Simulation summary

r2SCAN+D3(BJ) predicts that Bi3S3O2 in I4/mmm (-3% uniaxial strain along [100]) has a volume per atom of 20.3 Å^3/atom. In the lab, unstrained Bi3S3O2 (I4/mmm) shows a volume of 20.31 Å³/atom (diffraction).
vdW-DF-C09 predicts that VTaCSe₂ in P3m1 (ε_biax = +0.75% in the (11-20) plane) has a volume per atom of 16.1 Å^3/atom.